First-principles data

We ran HSE06+D3(BJ) on InSb4Te7 (P-3m1, No. 164) (remark: doubtful: it includes the strain energy of another functional's geometry) and found that its enthalpy of formation is -0.13 eV per atom.
We ran optB88-vdW on CoFe2Se4 (C2/m, No. 12) (remark: doubtful: it includes the strain energy of another functional's geometry) and found that its enthalpy of formation is -0.26 eV per atom.
We ran PBEsol+D3(BJ) on InAl2GaP3Sb (Imm2) (remark: doubtful: it includes the strain energy of another functional's geometry) and found that its enthalpy of formation is -0.22 eV per atom.
We ran HSE06+D3(BJ) on ZrSe3 (Cmcm, No. 63) (remark: doubtful: it includes the strain energy of another functional's geometry) and found that its enthalpy of formation is -1.25 eV per atom.
We ran HSE06 on InGa4AlAs6 (Pmm2, No. 25) and found that its enthalpy of formation is -0.47 eV per atom.
We ran r2SCAN on Na3MnO4 (I-42m, No. 121) and found that its enthalpy of formation is -1.85 eV per atom.
When Hg3GeO4 (P1, No. 1) is calculated with rev-vdW-DF2, the enthalpy of formation is -0.83 eV per atom.
When NaC (I41/acd) is calculated with PBEsol, the enthalpy of formation is 0.29 eV per atom. When it is measured, the formation enthalpy is 4.1 kcal/mol for Na2C2.
When Co6NiGe4 (P3m1, No. 156) is calculated with PBEsol, the enthalpy of formation is -0.18 eV per atom.
When Sn2SeTe (P4/mmm, No. 123) is calculated with RPA@r2SCAN, the enthalpy of formation is -0.30 eV per atom.
When LiNbO3 (R3m, No. 160) is calculated with PBEsol, the enthalpy of formation is -2.56 eV per atom. In experiments on LiNbO3 (hexagonal, R3c), the formation enthalpy is -1365.2 kJ/mol (298 K).
We ran r2SCAN on GaTaO4 (P1, No. 1) and found that its enthalpy of formation is -2.67 eV per atom.
When CaLaCo4As4 (P4/mmm, No. 123) is calculated with LDA (remark: doubtful: it includes the strain energy of another functional's geometry), the enthalpy of formation is -0.70 eV per atom.
We ran r2SCAN on IrGe (C2/m, No. 12) and found that its enthalpy of formation is -0.21 eV per atom. In experiments on IrGe (Pnma), the formation enthalpy is -66.21 kJ/mol (direct synthesis calorimetry).
When CsRbF4 (I41/amd, No. 141) is calculated with r2SCAN+SOC (remark: doubtful: it includes the strain energy of another functional's geometry), the enthalpy of formation is -1.88 eV per atom.
We ran r2SCAN on InAl6P7 (R3m, No. 160) and found that its enthalpy of formation is -0.68 eV per atom.
We ran PBEsol on Li3ReH6 (Fm-3m, No. 225) and found that its enthalpy of formation is -0.08 eV per atom.
We ran optB88-vdW on CsBrF6 (R-3m) and found that its enthalpy of formation is -1.76 eV per atom.
We ran r2SCAN on Ru4Cu5Al3 (P3m1, No. 156) and found that its enthalpy of formation is -0.14 eV per atom.
We ran LDA on HfTiCoSi2 (I-4m2, No. 119) and found that its enthalpy of formation is -0.31 eV per atom.
We ran LAK on BiNbO4 (I41/amd, No. 141) and found that its enthalpy of formation is -2.21 eV per atom.
When BaZn3Si (P4/nmm, No. 129) is calculated with r2SCAN, the enthalpy of formation is -0.18 eV per atom.
We ran WC on LaPtPdAl2 (P4/nmm, No. 129) (remark: doubtful: it includes the strain energy of another functional's geometry) and found that its enthalpy of formation is -1.00 eV per atom.
When Hg2SnGeAs3P (P1, No. 1) is calculated with PET-MAD-S 1.6 (machine-learned potential), the enthalpy of formation is -0.02 eV per atom.